## Li2Pd13 (space group No. 2)
DFT (r2SCAN) results
formation energy per atom: -0.13 eV/atom

## Na2In2SiS6 (space group No. 9)
DFT (r2SCAN) results
bulk elastic modulus: 25 GPa

## Mg2In2Te5 (space group No. 5)
hybrid DFT (HSE06) results
theoretical band gap Eg: 2.02 eV

## Nb36IrSi23 (space group Pmm2)
DFT (r2SCAN) results
total magnetic moment per atom: 0.00 μB per atom

## Na2Ti3O7-type lithium trititanate
hybrid DFT (HSE06) results
cell volume per atom: 10.8 Å3/atom

## BaPbO2 (space group No. 15)
DFT (r2SCAN) results
formation energy per atom: -2.04 eV/atom

## ScHf5N6 (space group No. 12)
DFT (r2SCAN) results
ΔE_F* (r2SCAN): -2.864 eV

## YbAu3(100) slab (space group No. 59)
r²SCAN+rVV10 results
surface energy per unit area: 1.17 J m-2

## Zn4TeSe3 (space group No. 160)
DFT (r2SCAN) results
total magnetic moment per atom: 0.00 μB per atom

## KCa7Sn4Se16 (space group C2/m)
HSEsol results
mass density: 4.25 g/cm³
E_hull (compound itself excluded from the hull): 108 meV per atom

## Ta3AsTe3 (space group No. 176)
DFT (r2SCAN) results
bulk elastic modulus: 82 GPa

## PaTiTc2(100) slab (space group No. 225)
DFT (r2SCAN) results
work function φ: 3.49 eV

## Fe2Ni5Ga(110) slab (space group No. 69)
DFT (r2SCAN) results
remark: on (110), next to Fe and Ni
EFS(H2O dissociation, adjacent fragments, r²SCAN): -0.97 eV

## SbN (antimony nitride) (space group No. 62), no spin
r²SCAN+rVV10 results
mass density: 5.96 g/cm³
energy of cohesion: 3.49 eV/atom

## TlBiO3 (space group No. 148)
DFT (r2SCAN) results
cell volume per atom: 19.3 Å3/atom

## V3Zn3N (space group No. 227), neutral N vacancy, N-rich
DFT (r2SCAN) results
E_f: 3.97 eV

## SrAu2Se2(103) slab (space group No. 141), against: water
G₀W₀@r²SCAN, with the vacuum from r²SCAN results
G₀W₀ ionisation potential (IP): 6.06 eV
EA (G0W0): 3.25 eV

## rocksalt cadmium telluride(331) slab
r²SCAN+rVV10 results
surface energy per unit area: 0.42 J m-2

## MgZn3Te4(100) slab (space group No. 215)
the study of adsorption in HSE06+D4 (starting from r²SCAN+rVV10's structures) results
remark: at this coverage
adsorption energy ΔE_H calculated with HSE06+D4: 1.66 eV

## AuSbTe (space group C2/c), (010) surface
r²SCAN+rVV10 results
surface energy per unit area: 0.41 J m-2

## Cs2Sn2O3 (space group Pnma)
DFT (r2SCAN) results
high-frequency dielectric constant ε∞ (r2SCAN): 3.64

## Ru2Be2Ga(001) slab (space group No. 139), sites: 2
the study of adsorption in the RPA (on RPBE's orbitals and structures) results
RPA energy of CO bound to a single surface atom minus that at its lowest-energy other site: -0.38 eV

## PbMg3Ga8Sn4N16 (space group No. 119), no spin
r²SCANh results
formation energy per atom: -0.37 eV/atom

## Bi4Se2S (space group R-3m)
r²SCAN+D4 results
total magnetic moment per atom: 0.00 μB per atom

## MgCr2Se4 (space group No. 227)
DFT (r2SCAN) results
formation energy per atom: -1.03 eV/atom

## hP12-tungsten diboride (space group No. 194)
DFT (r2SCAN) results
mass density: 12.45 g/cm³
energy of cohesion: 7.12 eV/atom
D(EF): 0.25 per eV per atom
measured: WB2 (hexagonal): density = 12.75 g/cm³

## Ba4InO (space group Cmcm)
rev-vdW-DF2 results
formation energy per atom: -1.06 eV/atom

## SmMgAu (space group No. 189)
DFT (r2SCAN) results
bulk elastic modulus: 73 GPa

## LiMgCuAl(110) slab (space group No. 216)
DFT (r2SCAN) results
surface energy per unit area: 1.05 J m-2

## La4B2N5(310) slab (space group No. 12)
DFT (r2SCAN) results
surface energy per unit area: 1.04 J m-2

## TiSiO4 (titanium orthosilicate) (space group No. 216)
DFT (r2SCAN) results
mass density: 1.89 g/cm³
E_hull (compound itself excluded from the hull): 85 meV per atom
energy of cohesion: 6.54 eV/atom

## 2H delafossite silver aluminate, start: HSE06
GW (G₀W₀@HSE06) results
theoretical band gap Eg: 3.37 eV
measured: AgAlO2 (Pna21): band gap = 2.95 eV (powder)